{"formula": "RbCdSb", "sg": "P63/mmc", "xc": "HSE06 hybrid DFT", "calculated energy band gap [eV]": 0.7}
{"formula": "orthorhombic TaMoRu2Au2", "sg": "Amm2, No. 38", "xc": "HSE06 hybrid DFT", "calculated energy band gap [eV]": 0.0}
{"formula": "Co7Ga", "sg": "Fm-3m", "xc": "r2SCAN meta-GGA", "calculated energy band gap [eV]": 0.0}
{"formula": "rhombohedral Sn2HfSiO6", "sg": "R3, No. 146", "xc": "rVV10", "calculated energy band gap [eV]": 2.1}
{"formula": "moganite (SiO2)", "case": "(100) in-plane biaxial strain of +3%, no out-of-plane cell relaxation", "xc": "HSE12s", "calculated energy band gap [eV]": 7.8, "lab value": "unstrained SiO2 (amorphous, fused silica): band gap 9.0 eV (298 K)"}
{"formula": "hexagonal BeZn2STe2", "sg": "P63mc, No. 186", "xc": "PBEsol+D3(BJ)", "calculated energy band gap [eV]": 0.5}
{"formula": "rhombohedral RbNaBr2", "sg": "R-3m, No. 166", "xc": "GW (G₀W₀@r2SCAN)", "calculated energy band gap [eV]": 6.9}
{"formula": "tetragonal BaAuSn3", "sg": "I4mm, No. 107", "xc": "HSE06 hybrid DFT", "calculated energy band gap [eV]": 0.0}
{"formula": "Cu2CdSiS2Se2", "sg": "Fmm2", "xc": "mBEEF", "calculated energy band gap [eV]": 1.2}
{"formula": "monoclinic AlScInN3", "sg": "P2/m, No. 10", "xc": "HISS", "calculated energy band gap [eV]": 3.3}
{"formula": "trigonal TiVSeTe3", "sg": "P3m1, No. 156", "xc": "HSE06 hybrid DFT", "calculated energy band gap [eV]": 0.0}
{"formula": "tetragonal Ti4Mo4C3N", "sg": "I4mm, No. 107", "xc": "HISS", "calculated energy band gap [eV]": 0.0}
{"formula": "rhombohedral GeSb2Se2Te2", "sg": "R-3m, No. 166", "case": "(10-10) in-plane biaxial strain of +2%, no out-of-plane cell relaxation", "xc": "HSE06 hybrid DFT", "calculated energy band gap [eV]": 0.0}
{"formula": "Zr2Zn3Si", "sg": "Pmm2", "xc": "DFT (PBEsol)", "calculated energy band gap [eV]": 0.0}
{"formula": "Sn4S7Se", "sg": "R3m", "case": "at 1.5 GPa", "xc": "MGGAC", "calculated energy band gap [eV]": 1.8}
{"formula": "CaAl2Si2-type BaCd2As2", "case": "at 2 gigapascals", "xc": "r2SCANh", "calculated energy band gap [eV]": 1.3, "lab value": "BaCd2As2 (P-3m1) at ambient pressure: band gap 0.73 eV (powder, photoluminescence)"}
{"formula": "K3Cu3P2", "sg": "R-3m", "case": "at 4 GPa", "xc": "r2SCAN meta-GGA", "calculated energy band gap [eV]": 1.2}
{"formula": "trigonal InAl2N3", "sg": "P-3m1, No. 164", "case": "at 3 gigapascals", "xc": "HSE06 hybrid DFT", "calculated energy band gap [eV]": 3.9}
{"formula": "trigonal HfZrPtS6", "sg": "P3m1, No. 156", "case": "biaxially strained by +0.75% in the (0001) plane", "xc": "HSE06+D3(BJ)", "calculated energy band gap [eV]": 1.0}
{"formula": "monoclinic Hf4NbWAl6", "sg": "C2/m, No. 12", "xc": "HSE06 hybrid DFT", "calculated energy band gap [eV]": 0.0}
{"formula": "triclinic W4Se5STe2", "sg": "P1, No. 1", "xc": "HSE06+D3(BJ)", "calculated energy band gap [eV]": 1.2}
{"formula": "GaAlN2", "sg": "P4/mmm", "xc": "HSE06 hybrid DFT", "calculated energy band gap [eV]": 2.6}
{"formula": "tetragonal InAsO4", "sg": "I41/amd, No. 141", "xc": "HSE06 hybrid DFT", "calculated energy band gap [eV]": 3.8}
{"formula": "tetragonal TaMoVCrC2", "sg": "P4mm, No. 99", "xc": "LDA+SOC", "calculated energy band gap [eV]": 0.0}